With GGA-PBE, we obtain for B1 RbF a volume per atom of 23.6 Å³ per atom. Experiment gives it a volume of 22.43 Å³/atom (diffraction). With GGA-PBEsol, we obtain for Al3GaO6 (space group R-3) a volume per atom of 9.4 Å³ per atom. Calculations on MnZnO2 (space group P3m1) (spins ferromagnetic) with GGA-PBE yield a total magnetic moment per atom of 1.24 μB per atom. With r²SCAN, we obtain for Pb3ZrTi2O9 (space group Pmm2) (+1% biaxial strain in the (010) plane) a longest center-to-vertex distance in the O coordination polyhedron of 2.115 Å and a strain perpendicular to the (010) plane of -0.696 %. With rev-vdW-DF2, we obtain for SnSeTe (space group P-6m2) a density of 6.387 g/cm³, a mean NN distance of 2.981 Å, a cell parameter a of 4.029 Å, a unit-cell edge length c of 12.03 Å and a mean bond length between the Sn site and its 6 nearest neighbours of 2.981 Å. With GGA-PBE, we obtain for calcite-type ScBO3 (biaxial ε∥ = +2%, (11-20) plane) a strain perpendicular to the (11-20) plane of -1.373 %. With GGA-PBE, we obtain for GeTaCSn (space group P3m1) (2 GPa) a N(E) within ~0.4 eV of EF of 0.470 states/eV per atom. Calculations on GaIn3P3As (space group Amm2) with vdW-DF-cx yield a theoretical E_gap of 0.42 eV. With LDA, we obtain for TiZrBa2O6 (space group P4/mmm) (remark: without LO-TO splitting) a maximum zone-center phonon frequency (no LO-TO splitting) of 727 1/cm. Calculations on GaAl4N5 (space group R3m) with PET-OMat-S (machine-learned potential) yield an elastic stiffness constant C44 of 104.2 GPa, a Poisson's ratio (Hill) of 0.234, a theoretical Vickers hardness (Hv, empirical model) of 18.21 GPa, a longitudinal sound velocity vl (polycrystalline) of 9.578 km s⁻¹, an aggregate shear-wave velocity VS of 5.647 km s⁻¹ and a Debye temperature from elastic constants of 840.9 K. Calculations on AlGaN2 (space group P3m1) (-2.4% equibiaxial strain in (0001), other strain components zero) with GGA-PBE (remark: without LO-TO splitting) yield a maximum zone-center phonon frequency (no LO-TO splitting) of 720 1/cm. Calculations on HfTiO4 (space group Cmmm) with GGA-PBEsol yield a theoretical minimum direct band gap of 2.213 eV. With GGA-PBEsol, we obtain for Co2Cu (space group P-3m1) (+2% biaxial strain in the (0001) plane) a volume per atom of 11.0 Å³ per atom. Calculations on HfN (space group P6_3/mmc) with GGA-PBE yield a N(E) within ~0.2 eV of EF of 0.264 states/eV per atom. Calculations on Co6AsP (space group C2) with PET-OMat-S (machine-learned potential) yield a bulk modulus of 184 GPa. With r²SCAN, we obtain for an isolated sheet of GeS an EA of 3.30 eV.